## L12 Ni$_3$Sn in Pm$\bar{3}$m, (001) in-plane biaxial strain of +0.5%
OFR2 results
atomic volume: 12.5 Å³/atom
experiment: unstrained Ni3Sn (Pm-3m): volume 13.03 Å³/atom (diffraction)